First-principles data

- cubic double perovskite Ba₂YbTaO₆: r2SCAN+rVV10 V/N 14.7 Å3/atom; vs lab value: volume 14.77 Å³/atom (diffraction)
- hcp Cd: PBE, Reuss's bound, as under hydrostatic pressure bulk modulus B 38 GPa; vs lab value: bulk modulus 46.7 GPa (298 K, isothermal)